Computed values

According to MACE-MPA-0 (machine-learned potential), orthorhombic CaVO₃ (at 4 GPa) has a mean atomic volume of 11 Å³/atom. At the LAK level, Sn₂ZrSSe₅ (P3m1) (remark: doubtful) shows a hole effective mass (harmonic mean over directions) of 1.028 m₀. At the r2SCAN level, LiSb₃O₈ (P2₁/c) (remark: without LO-TO splitting) shows a highest-frequency Γ mode without LO–TO splitting of 822 cm-1. According to PBEsol, MgHgZn2Te4 (Amm2) has a mean atomic volume of 31 Å³/atom. According to GAM, TaMoFe₄ (P3̄m1) has a near-Fermi-level density of states (DOS, window half-width ≈ 0.4 eV) of 0.976 states/eV per atom, a spin polarization ratio near the Fermi energy of 5.60 % and a largest local spin magnetic moment μ_spin of 2.705 μB. According to r²SCAN+rVV10, Ta₄Pt₅Pd (P4/mmm) (+4.5% uniaxial strain along [100], other dimensions held) (remark: doubtful) has a strain energy per atom of 36.14 meV per atom. According to BEEF-vdW, AuAg₄ (I4/m) has a heat of formation of 0.0 eV per atom. According to PET-OMat-S (machine-learned potential), HfMnAu₆ (C2/m) has a bulk modulus B0 of 136 GPa. According to AM05, SrNiPdGaSi (Pma2) has a computed band gap of 0.0 eV. At the r2SCAN level, Sr3In3Ge2NbO14 (P321) shows an electron band mass of 0.49 m₀. According to HSE12, Ag₃AuIn₈ (P422) has a near-Fermi-level density of states (DOS, window half-width ≈ 0.4 eV) of 0.301 states/eV per atom. According to r2SCAN, InAs (P6₃mc) (on the lattice of InSb) has a C44 of 19.80 GPa, a Poisson's ratio (Hill) of 0.043, a vL (polycrystal) of 3.201 km/s, a shear sound speed (polycrystalline) of 2.212 km/s and an elastic-constant Debye temperature TD of 218.6 K. Experiment gives unstrained InAs (F-43m) a Poisson's ratio of 0.282 (isotropic average of measured elastic constants), a longitudinal speed of sound of 4.2 km/s and a transverse speed of sound of 2.35 km/s. Experiment gives unstrained InAs (sphalerite, F-43m) a Debye temperature of 249 K (0 K). At the PBEsol level, YCr₂Ge₂ (I4/mmm) (on the lattice of YCr2Si2) shows a near-Fermi-level density of states (DOS, window half-width ≈ 0.2 eV) of 0.474 states/eV per atom and a largest local spin magnetic moment μ_spin of 1.836 μB. At the optB88-vdW level, Ti₃VB₄ (Cm) (+1.5% uniaxial strain along [100], other dimensions held) shows a near-Fermi-level density of states (DOS, window half-width ≈ 0.2 eV) of 0.499 states/eV per atom. At the SevenNet-0 (machine-learned potential) level, Mn₂VS₄ (C2/m) (remark: without LO-TO splitting) shows a highest-frequency Γ mode without LO–TO splitting of 302 cm-1. According to SG4, CdHg₃Zn₃Te₇ (R3m) (-1.2% biaxial strain in the (0001) plane) has a strain energy per atom of 2.399 meV per atom and a direction-averaged in-plane stress σip (positive for tension) of -0.960 GPa. At the PET-MAD-S 1.6 (machine-learned potential) level, NaAg₂AlF₆ (Fm3̄m) shows a bulk modulus B0 of 70 GPa. At the GFN1-xTB (tight binding) level, Sn₄PbSi₃ (Amm2) shows a lowest q = 0 optical phonon frequency ν_opt (minus sign if imaginary) of -32.52 cm-1. According to PBEsol, SrCaMg₂Ag₄ (Pmm2) has a near-Fermi-level density of states (DOS, window half-width ≈ 0.2 eV) of 0.455 states/eV per atom. At the HSE06 level, Li₂HgSiSeTe₃ (P1) shows a computed band gap of 1.6 eV. At the MS2 level, Ga₂TeS (P6̄m2) (P3m1 order with 0% unlike pairs) (remark: doubtful: it includes the strain energy of another functional's geometry) shows an E − E(P63mc ordering) of 0.227 meV per atom. According to LDA, Ti₂NiAl₃ (R3̄m) (on the lattice of Hf2NiAl3) has a total magnetic moment per atom of 0.0 μ_B/atom. At the PBEsol level, In₄Al₂Sb₃As₃ (P4̄m2) (on the lattice of In4Ga2Sb3As3) shows a C44 of 32.58 GPa, a Poisson's ratio (Hill) of 0.294, a vL (polycrystal) of 4.084 km/s, a shear sound speed (polycrystalline) of 2.205 km/s and an elastic-constant Debye temperature TD of 237.4 K. According to HSE06+D3, C₁₀H₆Te₂ (P1̄) (-2.4% biaxial strain in the (001) plane) has a computed band gap of 2.7 eV.